WSeS (C2/m), sheet, 2 layers; PBE0@PBE; calculated bandgap: 2.45 eV; vs experimental value: WSeS (P3m1): optical gap 1.9 eV (film, 1 layer, 0 K, photoluminescence)
CsFeS2 (Imm2), neutral Fe vacancy, 32-atom cell, from the pure elements; r²SCAN; E_form: 4.36 eV
L10 PdPt (P4/mmm); r2SCAN+D3(BJ)-ATM (remark: doubtful); D(E) averaged from about 0.4 eV below to about 0.4 eV above EF: 1.461 states/eV per atom
Pb₃C₂Ge(112̄0) surface (P3m1), 7.8-Å-thick slab; WC (remark: doubtful: it includes the strain energy of another functional's geometry); surface energy: 0.65 J m-2
SnSSe, neutral Se-on-S antisite (site 2 of 3) in a sheet, 27-atom cell; PBE (remark: doubtful); E_vac − E_CBM: 5.15 eV
beta-NbNO(010) surface, 5.0-Å-thick slab; HSE06@PBE; E_vac − E_CBM: 1.91 eV
rock-salt InP (Fm-3m); PBEsol; cell volume per atom: 20.3 A^3/atom; vs experimental value: InP (F-43m): volume 25.27 Å³/atom (diffraction)
ScInN₂(100) surface (C2/m), 6.9-Å-thick slab; PBE; E_vac − E_CBM: 2.71 eV
HfTiN (Cmmm); PBE (remark: without LO-TO splitting); highest-frequency Γ mode without LO–TO splitting: 587 cm-1
rock-salt AlN(001) surface, 18.2-Å-thick slab; LDA; ionization potential: 5.01 eV; vs experimental value: AlN (P63mc): ionisation energy 9.5 eV (air-exposed epitaxial film, unchanged after sputter and anneal, synchrotron ARUPS)
Au₂InSnBi₂ (R3m), As incorporated on the Bi sublattice (site 1 of 2), with 25% arsenic; revPBE; D(E) averaged from about 0.4 eV below to about 0.4 eV above EF: 0.422 states/eV per atom
Zn2SSe (P3m1), (11-20) surface, 3.9 Å film; HSE06; E_vac − E_CBM: 2.88 eV